fluorite-type NiSi2 by DFT (PBE) -> average volume per atom 13.4 Å3/atom; vs experiment: volume = 13.17 Å³/atom (diffraction)
Pt2SSe3 in C2/m, sheet, 1 ML by PBE+D3(BJ) -> E_form -0.30 eV per atom
Ge2SbScTe5 in P3m1 by rVV10 -> B_0 41 GPa
MoReS2Te2 in Imm2, niobium substitutional on molybdenum (Nb_{Mo}), 1 in every 4 substituted by DFT (r2SCAN) -> length of lattice vector a 7.008 Å, length of lattice vector b 7.413 Å, c 10.36 Å, mean distance between the dopant and its 3 nearest neighbours 2.380 Å, ΔV_atom/V_atom 1.138 %
BiInO3 in Pnma, (1 0 0) slab, 9.1 Å thick layer by DFT (PBE) -> electron affinity 3.94 eV
InNi2Zr2 in P4/mbm, (1 0 0) slab, 7.2 Å thick layer by DFT (PBE) -> electronic DOS in a window of about ±0.2 eV centered on the Fermi energy 1.025 states/eV per atom
Ag3HgLi12 in Pm-3m by DFT (PBE) (remark: doubtful) -> enthalpy of mixing ΔH_mix from the Fm-3m end members HgLi3 and AgLi3 4.935 meV atom⁻¹
Br6CdCs2Hg in Fm-3m by DFT (PBEsol) -> E_form -1.27 eV per atom